crystal, space group, system, theory, volume [Å³ per atom], experimental value
TaNbBi2, Imm2, -, PBE, 23.3, -
antiperovskite Lu3InN, -, -, SevenNet-l3i5 (machine-learned potential), 20.6, volume 20.39 Å³/atom (diffraction)
phenacite-type Ge3N4, -, "ε_[1-100] = +1.2%, uniaxial", PBEsol, 12.4, -
ordered AlP0.875As0.125, R3m, "(0001) biaxial strain, ε = -0.75%", PBE, 20.9, -